Calculated properties

We ran PBE on ordered Zr0.5Ti0.5Si2 (F222) ((001)-plane biaxial strain: +0.8%) and found that its lattice constant a is 5.007 Å, its lattice constant b is 8.560 Å, its lattice constant c is 8.790 Å, its density is 4.433 g/cm³, its mean distance to the nearest neighbour is 2.611 Å and its shortest distance from Si to its first shell of neighbours is 2.592 Å.
When ZrSiO4 (F-43m) is calculated with PET-MAD-S 1.6 (machine-learned potential), the volume is 23 Å³/atom. Experiment gives ZrSiO4 (I41/amd) a volume of 10.95 Å³/atom (diffraction).
When thallous chloride (TlCl) (Cmcm) ((100)-plane biaxial strain: -0.5%) is calculated with PET-OMat-S (machine-learned potential), the energy relative to the unstrained cell is 0.092 meV/atom and the mean in-plane stress, positive in tension is -0.093 GPa.
When Cd2Hg3ZnTe6 (P3m1) (P3m1-type order, 30% pairs of dissimilar atoms) is calculated with PBEsol, the energy relative to the P3m1 order with 20% unlike pairs is 0.437 meV/atom.